DFT results

When Ta at the Nb position (site 1 of 2) in Hf2Nb3C5 (C2/m) (1 in every 9 substituted) is calculated with DFT (r2SCAN), the lattice constant a is 5.558 Å, the lattice constant b is 3.209 Å, the lattice constant c is 13.24 Å, the mean distance from the doped site to its 6 nearest neighbours is 2.244 Å and the change in volume per atom is -0.100 %.
When Fe2AlB2 (P4/mbm) is calculated with DFT (r2SCAN), the lattice constant a is 5.547 Å and the lattice constant c is 2.859 Å.
When InGaAl3Sb5 (Cm) is calculated with hybrid DFT (HSE06), the calculated smallest direct gap is 1.400 eV.
When NbAl3 (niobium trialuminide) (Pm-3m) is calculated with AM05, the density of states within about 0.4 eV of the Fermi level is 0.544 states/eV per atom.
We ran v2-sregTM on the (110) surface of ZrPd2Ag (P4/mmm) (9.7 Å film) and found that its work function is 4.4 eV.
When Bi6O3GeS5 (Cmme) (middle dopant–dopant configuration) is calculated with DFT (r2SCAN) (remark: doubtful), the net spin moment of the cell is 2 μB and the largest spin moment on one atom is 0.354 μB.
We ran DFT (LDA) on Ti6CuAlGa (P-6) (remark: doubtful: it includes the strain energy of another functional's geometry) and found that its energy of mixing from Ti6CuGa2 and Ti6CuAl2 in the P-62m structure is -0.139 meV/atom.
When a neutral Sn interstitial in Sn3Ge4 (P-1) (28-atom supercell, Ge-rich conditions) is calculated with DFT (PBEsol), the formation energy is 2.0 eV.
When α-uranyl oxide (P-3m1) is calculated with HLE17, the calculated band gap is 1.4 eV. In experiments on UO3 (P-3m1), the band gap is 2.26 eV (film, UV-vis spectroscopy).
We ran HSEsol on Rh2WO6 (P42/mnm) and found that its density of states within about 0.4 eV of the Fermi level is 0.005 states/eV per atom.
When HfRh2Ga (P4/mmm) is calculated with HSE12s, the density of states within about 0.4 eV of the Fermi level is 0.333 states/eV per atom.
We ran hybrid DFT (HSE06) on a (100) slab of Cs2AuMnBr6 (I4/mmm) (3.9 Å thick film) and found that its magnetic moment is 0.4 μB/atom.
When a (110) slab of BaSn2Te3 (Pmc21) (12.3 Å thick film) is calculated with DFT (PBEsol), the surface energy is 0.4 J/m2.
We ran DFT (PBEsol) on CaNbIr2Zn (F222) and found that its density of states within about 0.4 eV of the Fermi level is 0.538 states/eV per atom.
We ran vdW-DF3-opt2 on a neutral vacancy on the Sc sublattice (next to 1 Rh, 3 Sc and 12 Zn) in Sc3RhZn8 (Cm) (cell size N_atoms = 36) and found that its density of states within about 0.4 eV of the Fermi level is 0.517 states/eV per atom.
We ran r²SCAN+SOC on the (10-10) surface of Ca3Bi2Sb (P63/mcm) (7.2 Å film) and found that its work function is 3.4 eV.
When a (001) slab of Ta6Mo (I4/mmm) (11.5 Å thick film) is calculated with PBEsol+DMFT, the calculated band gap is 0.0 eV.
When Sb at the Te position in Mg3Se2Te (Cc) (1 in every 8 substituted) is calculated with optB88-vdW (remark: doubtful: it includes the strain energy of another functional's geometry), the substitution energy is 2.4 eV.
When Cr at the Fe position in FeGe2 (iron digermanide) (I4/mcm) (1 in every 8 substituted) is calculated with DFT (PBEsol), the density of states within about 0.4 eV of the Fermi level is 0.578 states/eV per atom, the spin polarisation near the Fermi level is -19.31 % and the largest spin moment on one atom is 1.340 μB.
When S substituting for Se in SrSeO3 (Pnma) (1 in 8) is calculated with hybrid DFT (HSE06), the substitution energy is -1.5 eV.
We ran r²SCAN+D3(BJ) on a sheet of HfTaS2Se2 (Cm) (2 layers) and found that its density of states within about 0.2 eV of the Fermi level is 0.370 states/eV per atom.
When a (10-10) slab of PdPtSb2 (P-3m1) (3.6 Å thick film) is calculated with DFT (LDA) (remark: doubtful: it includes the strain energy of another functional's geometry), the surface energy is 0.9 J/m2.
We ran DFT (r2SCAN) on a neutral H interstitial in RbCd4P2As (R-3m) (32-atom cell, from the pure elements) and found that its formation energy is 0.9 eV.
We ran hybrid DFT (HSE06) on a neutral Ag vacancy (site 2 of 2) in Ag2GaAlO4 (I-4) (32-atom cell) and found that its calculated widest gap near the Fermi level is 1.948 eV, its calculated gap between filled and empty levels is 0.000 eV, its net spin moment of the cell is 1 μB and its largest spin moment on one atom is 0.092 μB.